{"formula": "Y5Sc3As7P", "sg": "R3m, No. 160", "xc": "PBEsol", "formation enthalpy [eV/atom]": -1.51}
{"formula": "Ti2WRh", "sg": "P4/mmm, No. 123", "xc": "r²SCAN+rVV10", "formation enthalpy [eV/atom]": -0.48}
{"formula": "ZrCoZn", "sg": "P-62m", "xc": "HSE06", "remark": "doubtful: it includes the strain energy of another functional's geometry", "formation enthalpy [eV/atom]": -0.08}
{"formula": "Nb4AlSiC2", "sg": "P-6m2, No. 187", "xc": "MACE-MPA-0 (machine-learned potential)", "formation enthalpy [eV/atom]": -0.57}
{"formula": "SrZnRhSn2", "sg": "P4/nmm", "xc": "MACE-MPA-0 (machine-learned potential)", "formation enthalpy [eV/atom]": -0.53}
{"formula": "SnPbSeTe", "sg": "I-4m2, No. 119", "xc": "r²SCAN", "formation enthalpy [eV/atom]": -0.44}
{"formula": "La3Y2ScO6", "sg": "C2/m, No. 12", "xc": "r²SCAN", "formation enthalpy [eV/atom]": -3.12}
{"formula": "pyrite-type PtAs2", "xc": "r²SCAN", "remark": "doubtful: it includes the strain energy of another functional's geometry", "formation enthalpy [eV/atom]": -0.59, "experimental value": "formation enthalpy = -176 kJ/mol (give or take 0.051, at 298 K, from decomposition pressures by torsion effusion)"}
{"formula": "Sr2Ni2SnSi3", "sg": "Cm, No. 8", "xc": "r²SCAN", "formation enthalpy [eV/atom]": -0.50}
{"formula": "SnGe3P4", "sg": "C2/m, No. 12", "xc": "rev-vdW-DF2", "formation enthalpy [eV/atom]": 0.05}
{"formula": "LaPdZn", "sg": "Pnma, No. 62", "xc": "r²SCAN+SOC", "remark": "doubtful: it includes the strain energy of another functional's geometry", "formation enthalpy [eV/atom]": -0.73}
{"formula": "Cu3AgHg2Si2S8", "sg": "P1, No. 1", "xc": "PET-OMat-S (machine-learned potential)", "formation enthalpy [eV/atom]": -0.37}
{"formula": "CdGeBr4", "sg": "C2/m, No. 12", "case": "2D sheet, 1-layer slab", "xc": "N12", "remark": "doubtful: it includes the strain energy of another functional's geometry", "formation enthalpy [eV/atom]": -0.71}
{"formula": "Cr3Pd", "sg": "Pm-3n, No. 223", "xc": "LDA", "remark": "doubtful: it includes the strain energy of another functional's geometry", "formation enthalpy [eV/atom]": 0.20}
{"formula": "MgZn2Se2Te", "sg": "Cm, No. 8", "xc": "PBEsol", "formation enthalpy [eV/atom]": -0.73}
{"formula": "Pb3Sn2Se2Te3", "sg": "C2/m, No. 12", "xc": "LDA", "remark": "doubtful: it includes the strain energy of another functional's geometry", "formation enthalpy [eV/atom]": -0.36}
{"formula": "HfZrMoSi2", "sg": "Cmmm, No. 65", "xc": "PBEsol", "formation enthalpy [eV/atom]": -0.85}
{"formula": "TaNi4Ga", "sg": "C2/m, No. 12", "xc": "MACE-MPA-0 (machine-learned potential)", "formation enthalpy [eV/atom]": -0.30}
{"formula": "Au2In6Sn", "sg": "P-3m1, No. 164", "xc": "SevenNet-0 (machine-learned potential)", "formation enthalpy [eV/atom]": -0.16}
{"formula": "Co2NiCu3", "sg": "P3m1, No. 156", "xc": "vdW-DF-cx", "remark": "doubtful: it includes the strain energy of another functional's geometry", "formation enthalpy [eV/atom]": 0.09}
{"formula": "cubic PdSe2", "xc": "HSE06", "formation enthalpy [eV/atom]": -0.28}
{"formula": "HfTiPd4", "sg": "Cmmm", "xc": "LDA", "formation enthalpy [eV/atom]": -0.72}
{"formula": "Ba3AsPO2Se6", "sg": "P3m1", "xc": "PBEsol", "formation enthalpy [eV/atom]": -1.40}
{"formula": "PtTa2Te5Se", "sg": "Cm", "xc": "optB88-vdW", "remark": "doubtful: it includes the strain energy of another functional's geometry", "formation enthalpy [eV/atom]": -0.37}
{"formula": "TiMo2SiC4", "sg": "P3m1, No. 156", "xc": "LDA", "remark": "doubtful: it includes the strain energy of another functional's geometry", "formation enthalpy [eV/atom]": 0.24}
{"formula": "Ca6Pd5Ag", "sg": "Cmmm, No. 65", "xc": "HSE06", "remark": "doubtful: it includes the strain energy of another functional's geometry", "formation enthalpy [eV/atom]": -0.67}
{"formula": "Ti2Cr", "sg": "I4/mmm, No. 139", "xc": "LDA", "remark": "doubtful: it includes the strain energy of another functional's geometry", "formation enthalpy [eV/atom]": 0.06}
{"formula": "Fe2PdPtTe8", "sg": "C2/m, No. 12", "xc": "PBEsol", "remark": "doubtful", "formation enthalpy [eV/atom]": -0.25}
{"formula": "CeRu2P2", "sg": "I4/mmm, No. 139", "xc": "r²SCAN+SOC", "remark": "doubtful: it includes the strain energy of another functional's geometry", "formation enthalpy [eV/atom]": -1.11}
{"formula": "W2RuIr", "sg": "C2/m", "xc": "PET-OMAD-S (machine-learned potential)", "formation enthalpy [eV/atom]": -0.14}
{"formula": "SnSi2Se6", "sg": "C2/c, No. 15", "xc": "HSE06", "formation enthalpy [eV/atom]": -0.42}
{"formula": "V2WRh", "sg": "P4/mmm, No. 123", "xc": "r²SCAN", "formation enthalpy [eV/atom]": -0.22}